crystal  symmetry  measured  method  remark  bulk over shear modulus  longitudinal sound speed [km/s]  transverse sound speed [km/s]  mean sound speed [km/s]  Debye temperature [K]  minimum lattice thermal conductivity [W/(m K)]
YPt2Zn5  Immm  -  r2SCAN meta-GGA  metallic, and in good metals electrons carry most of the heat  3.58  3.80  1.71  1.93  223  0.60
Cu3Te4  No. 12  -  r²SCAN+rVV10  metallic, and in good metals electrons carry most of the heat  1.93  2.71  1.50  1.67  173  0.38
MgCuAs  No. 129  -  r2SCAN meta-GGA  -  2.23  5.02  2.66  2.97  348  0.89
Mn3Pt7  No. 12  -  r2SCAN meta-GGA  metallic, and in good metals electrons carry most of the heat  2.49  4.37  2.23  2.50  302  0.81
Ca2Pd2Pt2As3  No. 119  -  r2SCAN meta-GGA  metallic, and in good metals electrons carry most of the heat  3.55  4.21  1.90  2.15  237  0.61
La2Rh2Al  No. 64  -  r2SCAN meta-GGA  metallic, and in good metals electrons carry most of the heat  4.88  3.72  1.49  1.69  179  0.47
SmPt4In  F-43m  -  r2SCAN meta-GGA  metallic, and in good metals electrons carry most of the heat  3.07  4.00  1.90  2.14  241  0.62
La3PdPt2Sn3  P-62m  -  r2SCAN meta-GGA  metallic, and in good metals electrons carry most of the heat  2.24  3.95  2.09  2.34  241  0.54
Cu12ZnAl3  P4/mmm  -  r2SCAN meta-GGA  metallic, and in good metals electrons carry most of the heat  3.25  5.20  2.43  2.74  356  1.1
Ag2Zn(CO3)2  No. 148  -  r2SCAN meta-GGA  -  4.88  4.80  1.93  2.18  291  0.97
ZnTiNb2O8  P2  -  r2SCAN meta-GGA  -  2.76  6.96  3.44  3.86  516  1.6
Mg7Zn5  C2/m  -  r2SCAN meta-GGA  metallic, and in good metals electrons carry most of the heat  2.18  4.76  2.54  2.83  320  0.78
Ba2Ag4In5  Fmmm  -  r2SCAN meta-GGA  metallic, and in good metals electrons carry most of the heat  2.38  3.25  1.69  1.89  188  0.41
Gd2S3-type Sc2O3  Pnma  Sc2O3 (Ia-3): longitudinal speed of sound = 8.803 km/s (polycrystal, 99.8% dense, ultrasonic pulse-echo), transverse speed of sound = 4.8 km/s (at room temperature, by ultrasonic pulse-echo, on a polycrystal)  r2SCAN meta-GGA  -  2.22  8.09  4.29  4.79  656  2.0
MnCo  Cmmm  -  r2SCAN meta-GGA  metallic, and in good metals electrons carry most of the heat  1.75  5.80  3.31  3.68  480  1.3
Ti5NbPd4  P4/mmm  -  r2SCAN meta-GGA  metallic, and in good metals electrons carry most of the heat  4.38  4.98  2.08  2.36  278  0.80